Ni<sub>6</sub>IrAl<sub>6</sub>Si<sub>2</sub> in #166
functional: r²SCAN
volume per atom: 12.4 Å³ per atom

Mg<sub>7</sub>GeMo<sub>16</sub>O<sub>56</sub> in #1
functional: HSE
volume per atom: 16.5 Å³ per atom

Er<sub>2</sub>Ti<sub>2</sub>O<sub>7</sub> in #227
functional: r2SCAN+U
density: 7.13 g/cm³
E<sub>hull</sub> (compound itself excluded from the hull): -17 meV atom⁻¹
experiment: density = 7000 kg/m³

C in #227
functional: r2SCAN+rVV10
volume per atom: 5.6 Å³ per atom
experiment: volume = 5.67 Å³/atom (diffraction)

AlSi29C29N in P31m
functional: the study of doping limits (r2SCAN, against HSE06's band edges)
p-type doping limit relative to the valence band maximum: 0.87 eV
n-type doping limit (E<sub>CBM</sub> − E<sub>F</sub>): 1.17 eV
lower of the n-type and p-type doping limits: 0.87 eV

Sr2CaAlO4F in P4/mbm
functional: an estimate of Ce³⁺'s light (PBEsol ΔSCF and a learned potential's force constants, scaled to measurement)
predicted energy of the 5d–4f luminescence of Ce³⁺: 2.94 eV

Zr<sub>5</sub>Pb<sub>4</sub> in #193
functional: r²SCAN
formation energy from the elements: -0.39 eV per atom

Ag2CdSiTe3S in Cm, (221) surface
functional: band alignment (HSE06, as a correction to r2SCAN+rVV10)
remark: a learned potential puts a cut that couldn't be used 0.07 J/m² lower
height of the HSE06 conduction band edge above the water reduction level at pH 7: -0.12 eV
HSE06 driving force for water oxidation at pH 7: 0.19 eV
lesser of the H₂ and O₂ evolution margins in neutral water at the lowest-energy facet with the HSE06 hybrid functional: -0.12 eV